DFT results

K2Pt2In in Immm was studied in r2SCAN+rVV10, where its G-modulus equals 21 GPa and its E-modulus equals 55 GPa.
Experimentally, Bi2Te3 (R-3m) has a bulk modulus of 32.5 GPa (alpha, rhombohedral tetradymite), a shear modulus of 18 GPa (polycrystal, 300 K, resonant ultrasound) and a Young's modulus of 32 GPa. rhombohedral Bi2Te3 in R-3m was studied in HSE06+D3, where its bulk modulus K at the HSE06 level equals 42 GPa, its modulus of rigidity from HSE06 equals 26 GPa and its elastic modulus E at the HSE06 level equals 65 GPa.
Within r2SCAN+rVV10, KLiSc2Te4 in R-3m is found to have a mean atomic volume of 28.8 A^3/atom.
Mg3Ge2Se2 in R-3m was studied in r2SCAN+rVV10, where its mean atomic volume equals 23.3 A^3/atom.
Within PBEsol, Hf12Pb5B6Bi4 in P-62m is found to have a magnetic moment of 0.00 μB per atom.
Within r2SCAN, TbNiB in P4/nmm is found to have a mean atomic volume of 15.8 A^3/atom.
MgTe6O13 in R-3 was studied in DD-r2SCANH with spin-orbit coupling, where its excess of the smallest direct bandgap over the fundamental bandgap at the DD-r2SCANH level equals 0.08 eV.
Within r2SCAN, Co2Ge3 in P-3m1 is found to have a G-modulus of 37 GPa and an E-modulus of 102 GPa.
Th3Os4Si4 in I-43m was studied in r2SCAN, where its density equals 12.30 g/cm3, its signed distance to the hull of all other phases (positive above) equals 69 meV/atom, its cohesive energy equals 6.98 eV/atom and its DOS at EF equals 0.15 per eV per atom.
Within r2SCAN, Na2HfTeO6 in P-31c is found to have a magnetic moment of 0.00 μB per atom.
A (001)-oriented surface of SrIr2As2 in I4/mmm (differently terminated) was studied in r2SCAN+rVV10, where its surface energy per unit area equals 0.84 J m⁻².
Within r2SCAN, a (0001)-oriented surface of La4IrCu2Si3HCl in R3m is found to have a surface energy per unit area of 0.28 J m⁻².
Within r2SCAN, scheelite-type scandium vanadate in I41/a is found to have a G-modulus of 52 GPa and an E-modulus of 142 GPa.
A (10-14)-oriented surface of HfTaC2 in R-3m was studied in r2SCAN, where its r2SCAN-calculated energy of nondissociative adsorption of N2 equals -0.40 eV.
Within r2SCAN, a (001)-oriented surface of Cu2B2O3I2 in C2 is found to have a surface energy per unit area of 0.03 J m⁻².
B3Se2S in C2/m was studied in the study of doping limits (r2SCAN+rVV10, against HSE06's band edges), where its p-type Fermi-level pinning energy above the valence-band maximum equals -1.73 eV and its n-type doping limit below the conduction band minimum equals 0.22 eV.
Within a learned potential, on a structure that the potential relaxed and DFT didn't, LuScAl in P63/mmc is found to have a MLIP-relaxed volume (no DFT relaxation) of 22.59 A^3/atom, a formation energy from a machine-learning potential on its own relaxed structure without DFT relaxation of -0.343 eV/atom and a ML-potential decomposition energy (negative if stable, structure relaxed by the potential and not by DFT) of -1 meV/atom.
Na15Au(CN2)8 in Cm (without spin polarization) was studied in r2SCAN, where its ΔEf equals -0.49 eV/atom.
Within r2SCAN+U+rVV10, the (100) surface of Sr5CuO3(O2)3 in P2/m is found to have a surface energy per unit area of 1.32 J m⁻².
CrRh2 in P63/mmc was studied in r2SCAN, where its compression modulus equals 217 GPa.
Within the study of doping limits (r2SCAN, against HSE06's band edges), SnO(SO4) in C2/c is found to have a p-type Fermi-level pinning energy above the valence-band maximum of 0.98 eV.
Within r2SCAN+rVV10, YZr2O5Cl in P-3m1 is found to have a magnetic moment of 0.00 μB per atom.
Ti3SiN2 in P63/mmc was studied in r2SCAN, where its calculated band gap equals 0.00 eV.
Ba3MgCdAs2Se2 in R3m was studied in r2SCAN+rVV10, where its G-modulus equals 29 GPa and its E-modulus equals 72 GPa.